ThIrAs (#198) by r2SCAN -> net magnetic moment μ 0.00 μB per atom
Tl3TaS4 (#215) by HSE06 -> calculated E_gap 4.14 eV [experiment: Tl3TaS4 (I-43m): band gap 2.7 eV (optical absorption edge)]
ScFeCo (#74) by r2SCAN -> ΔEf -0.27 eV per atom
LaPtCd2 (#63) by r2SCAN -> net magnetic moment μ 0.00 μB per atom
MnFeF8 (#12) by r²SCAN+U -> theoretical density 3.62 g/cc, energy above the lowest-energy combination of other phases 28 meV atom⁻¹
BaLu2O4 (#63) by HSE06 -> ΔEf -3.33 eV per atom
MnGeO3 ilmenite, double counting: following, kelvin: 600 by PBEsol+DMFT at 600 K -> smaller of the magnetic-ion shares of the valence and conduction band edge states in DMFT, taken as 0 when no gap exists or a wide band sets it 0.0 %, mean persistent Mn moment (DMFT) 4.9 μ_B
Na2CdGeSe4 (Pc) by a learned potential, harmonic, on a structure that the potential relaxed and DFT didn't -> minimum optical mode frequency at Γ from a machine-learning force field (MLFF, imaginary modes negative) 34 cm^-1, highest Γ-point phonon frequency without LO-TO splitting (machine-learning potential) 303 cm^-1, minimum phonon frequency over cell-doubling q-points with a machine-learned interatomic potential (negative values denote imaginary frequencies) -20 cm^-1, largest imaginary phonon frequency from a machine-learning potential (given as negative, 0 if none) -20 cm^-1, maximum phonon frequency (machine-learning potential) 313 cm^-1